Ge9C in Cm, No. 8, under biaxial strain of -1.5% in the (010) plane / DFT-PBEsol / maximum first-shell C–neighbour separation r_max 2.185 angstrom / out-of-plane strain normal to (010) 0.865 %
LiBiO2 in P4mm, No. 99 / DFT-r2SCAN / hole effective mass mh* harmonically averaged over directions 0.854 m_e
Y3Si6N11 in P4bm, No. 100, under biaxial strain of +1.5% in the (001) plane / MACE-MPA-0+D3(BJ) (machine-learned potential) / cell volume per atom 12.0 Å^3/atom
zinc-blende gallium(III) phosphide / DFT-PBEsol / theoretical band gap 1.46 eV; vs experiment: band gap 2.25 eV (zincblende, indirect)
PtTe in R-3m, No. 166, under biaxial strain of -1.2% in the (10-10) plane / r2SCAN+D3(BJ) / cell volume per atom 22.5 Å^3/atom; vs experiment: unstrained PtTe (R-3m): volume 22.65 Å³/atom (diffraction)
vanadyl molybdate (VMoO5) in Amm2, No. 38 / LAK / total magnetic moment per atom 0.12 μ_B/atom
Pd2Ge in P63/mmc, No. 194 / DFT-PBE / density ρ 10.30 g/cm3 / nearest-neighbor distance averaged over all atoms 2.612 angstrom / lattice parameter a 4.319 angstrom / lattice parameter c 5.696 angstrom / average first-shell bond length around the Pd site 2.822 angstrom; vs experiment: Pd2Ge (Fe2P type, P-62m): density 10.69 g/cm³ (X-ray density)
Ca2AlTaO6 in P4/mmm, No. 123 / DFT-r2SCAN / hole effective mass mh* harmonically averaged over directions 1.213 m_e
calcium metaniobate (CaNb2O6) in Fm-3m, No. 225 / DFT-PBE / density ρ 4.331 g/cm3 / nearest-neighbor distance averaged over all atoms 2.067 angstrom / lattice parameter a 7.903 angstrom / mean distance d_avg of the 6 nearest atoms from the Nb site 1.976 angstrom; vs experiment: CaNb2O6 (orthorhombic, Pbcn): density 4.78 g/cm³ (single crystal, X-ray density, X-ray diffraction)
LiAuBr2 in R-3m, No. 166 / DFT-r2SCAN / theoretical band gap 1.27 eV
AlMoGeN in P-6m2, No. 187, under 1.5 GPa / rev-vdW-DF2 / cell volume per atom 13.7 Å^3/atom
B2 ZrPd in Pm-3m / DFT-r2SCAN (remark: doubtful: the cell is unstable against strain in DFT) / elastic stiffness c11 138.9 GPa / elastic stiffness c12 153.5 GPa / elastic stiffness c44 30.40 GPa
ZrTiSi2O8 in P321, No. 150, P321 site ordering, fraction of unlike pairs = 100% / DFT-PBE / E_form -2.94 eV/atom
ZrSi2O6 in C222, No. 21, lattice fixed to that of TiSi2O6 / DFT-PBE / theoretical smallest direct gap 5.327 eV
alpha-BeCl2 in Ibam, +3% uniaxial strain along [001] / TPSS / theoretical band gap 6.92 eV
PdAuSn8 in C222, No. 21, under biaxial strain of -0.75% in the (001) plane / DFT-PBEsol (remark: doubtful) / E_strained − E_unstrained 1.232 meV atom⁻¹
MgCd2S2Se in P3m1, No. 156 / HSE06@PBE / theoretical smallest direct gap 1.907 eV
Ba2ZrSnO6 in P4/mmm / DFT (LDA) / E_form -3.12 eV/atom
MnCoF2Cl2 in Cmmm, No. 65 / MACE-MPA-0 (machine-learned potential) / bulk elastic modulus 73 GPa
Ag3Zn in Pm-3m, No. 221 / LAK / cell volume per atom 18.3 Å^3/atom
ordered Sn0.5Ge0.5Se, two-dimensional structure, +1.2% in-plane biaxial strain / rev-vdW-DF2 / nearest-neighbor distance averaged over all atoms 2.618 angstrom / thickness t measured between outermost atomic centres 8.388 angstrom / shortest Sn–X distance (X in the first shell) 2.742 angstrom
α-PbO2-type stannic oxide, under biaxial strain of +2% in the (010) plane / rigid-ion Morse (force field) / E_strained − E_unstrained 10.85 meV atom⁻¹ / ⟨σ∥⟩ (tension positive) 7.220 GPa
ordered W0.25Mo0.75N in C2/m, No. 12 / PET-OMAD-S (machine-learned potential) / E_form -0.57 eV/atom
BaHfH6 in R-3m, No. 166, under 6 GPa / optB88-vdW / theoretical band gap 0.00 eV
In4GaPAs4 in I4mm, No. 107 / DFT-PBE / lattice parameter a 3.992 angstrom / lattice parameter c 28.28 angstrom / density ρ 6.335 g/cm3 / nearest-neighbor distance averaged over all atoms 2.744 angstrom
wurtzite InAs in P63mc / DFT-PBE / G_VRH 24.13 GPa / Young's modulus (Voigt–Reuss–Hill average) 62.06 GPa / relative energy vs. the sphalerite-type polymorph 9.18 meV atom⁻¹ / Voigt-Reuss-Hill Poisson ratio ν_VRH 0.286 / calculated Vickers hardness (empirical relation) 3.644 GPa / longitudinal sound velocity vl (polycrystalline) 3.891 km/s; vs experiment: InAs (F-43m): shear modulus 29.5 GPa (isotropic average of measured elastic constants), Young's modulus 74 GPa, Poisson's ratio 0.3, longitudinal speed of sound 4.28 km/s; InAs (sphalerite, F-43m): Vickers hardness 3.3 GPa
HfSSe in P2/m, No. 10, under biaxial strain of -3% in the (100) plane / B3LYP / theoretical smallest direct gap 1.467 eV
MoZr2VN4 in P4mm, No. 99, lattice fixed to that of HfZr2VN4 / DFT-PBE / N(E) within ~0.2 eV of EF 0.642 states/eV per atom / spin polarization P close to the Fermi level 14.57 % / maximum site-projected spin moment 1.457 μB
Fe2Co3Pt3 in Pmmm / DFT-PBEsol (remark: doubtful: it includes the strain energy of another functional's geometry) / E_form -0.10 eV/atom
TaNbS2F4 in P4/mmm, No. 123, uniaxially strained by -3% along [100] / DFT-PBE / N(E) within ~0.2 eV of EF 0.412 states/eV per atom
Ga2AlN3 in Cm, No. 8, under biaxial strain of +1.5% in the (001) plane / AM05 / average electron effective mass 0.21 m_e
t-tellurium / WC (remark: without LO-TO splitting) / highest optical phonon frequency at Γ 122 cm-1; vs experiment: highest zone-centre phonon 144 cm⁻¹ (crystalline tellurium (helical chains), Raman spectroscopy)